Simulation summary

In the lab, O4SiZr (I41/amd) shows a volume of 10.90 Å³/atom (diffraction).
Q: What does r2SCAN give for O4SiZr in No. 216?
A: The mean atomic volume is 23 A^3/atom.

Task: estimate the PET-MAD-S 1.6 (machine-learned potential) result for As2LuPZn3 in No. 187.
Answer: mean atomic volume 25 A^3/atom

Task: estimate the LDA result for Hf2GeSiO8 in I-4.
Answer: mean atomic volume 10 A^3/atom

Task: estimate the PBEsol result for LuNi2Si2 in No. 139.
Answer: mean atomic volume 14 A^3/atom

Task: estimate the EAM (force field) result for Co2FeAl in Fm-3m.
Answer: mean atomic volume 12 A^3/atom

Task: estimate the r2SCAN result for Sn3C2Ge in P63mc (-2.25% biaxial strain in the (0001) plane).
Answer: mean atomic volume 19 A^3/atom

Q: What does PET-OMat-S (machine-learned potential) give for AlGaN2 in No. 156 ((0001) in-plane biaxial strain of +1.5%)?
A: The mean atomic volume is 11 A^3/atom.

Experiment gives AuNa2 (I4/mcm) a volume of 25.31 Å³/atom (diffraction).
Task: estimate the LDA result for AuNa2 in No. 140.
Answer: mean atomic volume 23 A^3/atom

In experiments on KCo2In9 (P6/mmm), the volume is 23.63 Å³/atom (293 K, diffraction).
Task: estimate the optB88-vdW result for KCo2In9 in P6/mmm.
Answer: mean atomic volume 24 A^3/atom

In the lab, unstrained Cl6Cs2Pt (Fm-3m) shows a volume of 29.35 Å³/atom (diffraction).
Task: estimate the PBEsol result for vacancy-ordered double perovskite Cl6Cs2Pt ((001) in-plane biaxial strain of -1.5%).
Answer: mean atomic volume 29 A^3/atom

When Pb3Sc5 (P63/mcm) is measured, the volume is 23.90 Å³/atom (diffraction).
Q: What does PBE give for Pb3Sc5 in No. 193?
A: The mean atomic volume is 25 A^3/atom.

Experiment gives unstrained O5Ta2 (Pmmm) a volume of 12.73 Å³/atom (diffraction).
Q: What does RPBE give for O5Ta2 in No. 65 ((100) in-plane biaxial strain of +2%)?
A: The mean atomic volume is 15 A^3/atom.

Q: What does PBEsol give for MgS2Zn in No. 160?
A: The mean atomic volume is 21 A^3/atom.

In the lab, unstrained NiSi2 (Fm-3m) shows a volume of 13.17 Å³/atom (diffraction).
Task: estimate the PBE result for CaF2-type NiSi2 ((110) in-plane biaxial strain of -2.4%).
Answer: mean atomic volume 13 A^3/atom

Q: What does PET-MAD-S 1.6 (machine-learned potential) give for As2BeSn in No. 160?
A: The mean atomic volume is 23 A^3/atom.

Task: estimate the PBE result for Hf2ZrAl in Pmm2 (+0.8% biaxial strain in the (010) plane).
Answer: mean atomic volume 21 A^3/atom

Q: What does PBE give for ZrSO5 in Pnma?
A: The mean atomic volume is 16 A^3/atom.

Q: What does PBEsol give for HfTiAg in I4mm (+1% biaxial strain in the (100) plane)?
A: The mean atomic volume is 18 A^3/atom.

Task: estimate the MACE-MPA-0 (machine-learned potential) result for LuGa2AlO6 in R3.
Answer: mean atomic volume 11 A^3/atom

Q: What does WC give for zinc-blende GeSi?
A: The mean atomic volume is 22 A^3/atom.

Q: What does PBEsol give for Ge2HfNiSi2 in No. 5?
A: The mean atomic volume is 15 A^3/atom.

Q: What does r2SCAN give for Mo2Ru2CN3 in P3m1 (at 12 GPa)?
A: The mean atomic volume is 10 A^3/atom.

Q: What does LDA give for In2KP2Y in No. 25 (at 3 GPa)?
A: The mean atomic volume is 23 A^3/atom.

When TiSe (Pnma) is measured, the volume is 17.56 Å³/atom (diffraction).
Task: estimate the PET-OMat-S (machine-learned potential) result for TiSe in Pnma.
Answer: mean atomic volume 18 A^3/atom